DFT results

In the lab, Hg3 Te4 Tl2 (C2/c) shows an optical gap of 0.9 eV (at an unstated temperature).
Q: What does r²SCANh give for Hg3 Te4 Tl2 (C2/c, #15) (on the r2SCAN+rVV10 structure)?
A: The computed band gap is 1.43 eV.

Task: estimate the PBE0 result for Li2TiGeO5 (P4/nmm).
Answer: computed band gap 6.38 eV